First-principles data

Ba₂HfPbO₆ (space group P4/mmm, tetragonal), +2.4% uniaxial strain parallel to [001] | HSE06 | computed min. direct gap: 1.697 eV
Hg₅Se₂Te₃ (space group R3m, rhombohedral), +3% biaxial strain in (001), no Poisson relaxation | PBE | softest optical mode frequency at q = 0 (negative if unstable): 16.07 cm⁻¹
LiLu4FeO8 (space group Cmmm) | PBE+U | ΔEf: -3.20 eV per atom
Sc₂AlN₃ (space group I4/mmm, tetragonal) | PBEsol (remark: doubtful: the gap is so narrow that the bands may be crossed or inverted) | computed energy band gap: 0.14 eV
GaBP₂ (space group R3m, rhombohedral), biaxially strained by -4.5% in the (0001) plane | PBEsol (remark: without LO-TO splitting) | highest phonon wavenumber at q = 0 (without LO–TO splitting): 720 cm⁻¹
LaN (space group Fm3̄m, cubic), in the unit cell of LaO | PET-MAD-S 1.6 (machine-learned potential) | bulk modulus K: 165 GPa [lab value: LaN (rocksalt (B1), Fm-3m): bulk modulus = 135 GPa (powder, 300 K, high-pressure XRD)]
WRe₃B₈ (space group Imm2, orthorhombic), biaxially strained by +1.2% in the (001) plane | PBEsol | longest Re bond length in the first coordination shell: 2.297 angstrom | perpendicular strain ε⊥ along the (001) normal: -0.603 %
GeSi₂O₆ (space group C2, monoclinic) | HSE06@PBE | computed energy band gap: 6.49 eV
Cd₆S₅Se (space group P3m1, trigonal), biaxially strained by -0.8% in the (101̄0) plane | GLLB-SC | effective mass of electrons: 0.16 m₀
TiCrC₂ (space group R3̄m, rhombohedral), -1.2% uniaxial strain parallel to [0001] | PET-OMat-S (machine-learned potential) | E_strained − E_unstrained: 1.628 meV atom⁻¹ | uniaxial normal stress (compression negative): -4.580 GPa
alpha-PbO2-type TiO₂ | r²SCANh | computed min. direct gap: 3.965 eV [lab value: TiO2 (anatase, I41/amd): smallest direct gap = 3.5 eV]
In₂TeN (space group R3̄m, rhombohedral) | SevenNet-0 (machine-learned potential) | softest optical mode frequency at q = 0 (negative if unstable): -132.8 cm⁻¹
Ti3CN2 (space group P-3m1), +1% biaxial strain in the (11-20) plane | PET-OMAD-S (machine-learned potential) | E_strained − E_unstrained: 3.195 meV atom⁻¹ | average in-plane normal stress (+ tensile, − compressive): 5.287 GPa
FeCo2Pt3Ni2 (space group P4mm) | WC (remark: doubtful: it includes the strain energy of another functional's geometry) | ΔEf: -0.05 eV per atom
B4N3P (space group Cm), +1.5% biaxial strain in the (001) plane | PET-OMat-S (machine-learned potential) | E_strained − E_unstrained: 6.187 meV atom⁻¹ | average in-plane normal stress (+ tensile, − compressive): 8.672 GPa
MnGe3S2Se2 (space group Imm2) | PBE | volume: 20.8 Å³ per atom